First-principles data

NTiW [P31m]; MACE-MPA-0 (machine-learned potential); cell volume per atom: 12.2 Å³ per atom
Cd$_{4}$MgO$_{7}$Zn$_{2}$ [Imm2]; DFT-LDA; cell volume per atom: 13.8 Å³ per atom
NbVW [Imma]; r²SCAN+SOC; cell volume per atom: 16.2 Å³ per atom
Si3C [R3m], at 2.5 GPa; GGA-PBEsol; cell volume per atom: 13.9 Å³ per atom
La$_{2}$PdSn$_{3}$ [Cm]; r²SCAN+SOC; cell volume per atom: 26.7 Å³ per atom
AgW$_{7}$ [C2/m]; EAM (force field); cell volume per atom: 16.3 Å³ per atom
Al$_{4}$As$_{3}$BSb$_{2}$ [R3m]; SG4; cell volume per atom: 23.3 Å³ per atom
zinc-blende beryllium sulfide, (001) plane strained biaxially by +3%; r²SCAN; cell volume per atom: 15.0 Å³ per atom
AsSbSe$_{2}$Te [Cm]; rVV10; cell volume per atom: 29.0 Å³ per atom
As$_{2}$B$_{5}$Bi$_{2}$Sb [R3m], (0001) plane strained biaxially by -1%; r²SCAN; cell volume per atom: 17.0 Å³ per atom
dinickel boride [I4/mcm], ε_[001] = -1.2%, uniaxial; HSE; cell volume per atom: 8.5 Å³ per atom [lab value: unstrained Ni2B (I4/mcm): volume 8.82 Å³/atom (diffraction)]
Hf$_{4}$Mo [I4/m]; HSE12s; cell volume per atom: 21.4 Å³ per atom